Calculated properties

Lu (lutecium) (P6₃/mmc)
functional: r2SCAN
phonon-induced electrical resistivity parallel to the basal plane at 300 K: 73.46 micro-ohm cm
c-axis electron-phonon resistivity at 300 K: 32.01 micro-ohm cm
e-ph coupling constant: 0.658
electronic mean free path at T = 300 K: 2.285 nm
measured: resistivity 76.6 μΩ cm (in the basal plane, 295 K, handbook value), resistivity 34.7 μΩ cm (along c, 295 K, handbook value), electron–phonon coupling constant 0.31

SnP3 (R-3m)
functional: PBEsol
phonon-induced electrical resistivity parallel to the basal plane at 300 K: 50.13 micro-ohm cm
c-axis electron-phonon resistivity at 300 K: 22.91 micro-ohm cm
e-ph coupling constant: 0.442
electronic mean free path at T = 300 K: 8.923 nm